Calculated properties

With r2SCAN meta-GGA, we obtain for NiPdPt (Cmcm) a volume of 13.9 Å³ per atom. With r2SCAN+rVV10, we obtain for HfGeSe6 (C2/m) a volume of 24.7 Å³ per atom. Experiment gives GdCu2Si2 (I4/mmm) a volume of 15.37 Å³/atom (diffraction). With r2SCAN meta-GGA, we obtain for GdCu2Si2 (I4/mmm) a volume of 15.8 Å³ per atom. Calculations on BaRuO4Br (C2/m) with r2SCAN meta-GGA yield a volume of 23.6 Å³ per atom. Calculations on TiPdCuAu (I-4m2) with r2SCAN meta-GGA yield a volume of 14.8 Å³ per atom. When NaBNH5 (Pbca) is measured, the volume is 9.50 Å³/atom (173 K, diffraction). Calculations on NaAB (NaBNH5) (Pbca) with r2SCAN+rVV10 yield a volume of 8.8 Å³ per atom. With r2SCAN meta-GGA, we obtain for Ni4Zn3Si (P4/mmm) a volume of 11.4 Å³ per atom. Calculations on Sc3NiAl3Si2 (P-62m) with r2SCAN meta-GGA yield a volume of 16.4 Å³ per atom. With r2SCAN meta-GGA, we obtain for Sr2Zn3Al (P-6m2) a volume of 25.5 Å³ per atom. Calculations on Cs2TiSnO4 (Pmmn) with r2SCAN meta-GGA yield a volume of 21.4 Å³ per atom. Calculations on TlAsH2Cl8 (P-1) with r2SCAN+rVV10 yield a volume of 23.6 Å³ per atom. With r2SCAN+rVV10, we obtain for Sr2AlSnTe5 (Cmc21) a volume of 32.9 Å³ per atom. With r2SCAN meta-GGA, we obtain for NbFe3B2 (Cmmm) a volume of 10.2 Å³ per atom. With r2SCAN meta-GGA, we obtain for Nb2Pd3Se8 (Pbam) a volume of 23.4 Å³ per atom. In the lab, LiH2PO2 (C2/m) shows a volume of 12.86 Å³/atom (293 K, diffraction). Calculations on lithium phosphinate (LiH2PO2) (C2/m) with r2SCAN+rVV10 yield a volume of 12.2 Å³ per atom. In the lab, C4H8ClN5 (P-1) shows a volume of 9.85 Å³/atom (291 K, diffraction). With r2SCAN+rVV10, we obtain for C4H8ClN5 (P-1) a volume of 9.4 Å³ per atom.